[SCAN] tetragonal Bi₂LaO₄Br (P4/mmm) (remark: doubtful: it includes the strain energy of another functional's geometry): formation energy = -2.11 eV/atom
[PET-OMat-S (machine-learned potential)] monoclinic Al₂In₅N₇ (C2), under biaxial strain of +1.6% in the (001) plane: volume = 14.5 Å³/atom
[PET-OMat-S (machine-learned potential)] SnCuO₂, 2D form: mean in-plane Young's modulus of the sheet = 58.46 N/m
[DFT-PBEsol] monoclinic TaLiP₃O₁₀H (C2): volume = 13.9 Å³/atom
[PBE+D3(BJ)] orthorhombic Mo₃WS₈ (Imm2), under biaxial strain of -0.75% in the (010) plane: longest distance from W to its first shell of neighbours = 2.400 Å, strain normal to the (010) plane = 0.256 %
[PET-OMat-S (machine-learned potential)] Ni4GeSi3 (Pm): bulk modulus = 156 GPa
[SevenNet-l3i5+D3(BJ) (machine-learned potential)] trigonal Te (P3121), +1.5% biaxial strain in the (0001) plane: volume = 32.6 Å³/atom [lab value: unstrained Te (P3121): volume 34.00 Å³/atom (diffraction)]
[DFT-HSE06] hexagonal silica (P6₂22), -0.5% [0001] uniaxial strain: calculated smallest direct gap = 7.740 eV [lab value: unstrained SiO2 (P42/mnm): optical gap 8.75 eV (single crystal, 290 K, optical absorption threshold)]
[r²SCAN+rVV10] 3R-molybdenum disulfide (R3m), +2.4% [112̄0] uniaxial strain: hole mass (harmonic mean over directions) = 0.693 m_e, energy relative to the unstrained cell = 6.351 meV/atom, uniaxial stress, positive in tension = 4.666 GPa [lab value: unstrained MoS2 (2H, P63/mmc): hole mass 0.8 m_e (in the basal plane, 20 K, ARPES)]
[DFT-PBE] cubic RuSi₂ (Fm3̄m): density of states within about 0.2 eV of the Fermi level = 0.771 states/eV per atom
[DFT-PBE] orthorhombic zinc germanium nitride (Pna2₁), under biaxial strain of +0.5% in the (001) plane: energy relative to the unstrained cell = 0.517 meV/atom, mean in-plane stress, positive in tension = 1.825 GPa
[DFT-PBE] rhombohedral Sn₂ZnCdO₆ (R3), under biaxial strain of -2.25% in the (101̄0) plane (remark: doubtful): hole mass (harmonic mean over directions) = 2.672 m_e
[DFT-PBEsol] trigonal Mg₂BaP₂ (P3̄m1), under biaxial strain of +1.5% in the (0001) plane: static dielectric constant = 16.0
[DFT-PBE] trigonal PtSnHfSe₆ (P3m1) (remark: doubtful: it includes the strain energy of another functional's geometry): formation energy = -0.67 eV/atom
[DFT-PBEsol] cubic CdCa₃Rb₄Cl₁₂ (Im3̄m) (remark: doubtful): hole mass (harmonic mean over directions) = 1.525 m_e
[rigid-ion Morse (force field)] tetragonal BST50 (P4/mmm), +0.5% [001] uniaxial strain: volume = 12.5 Å³/atom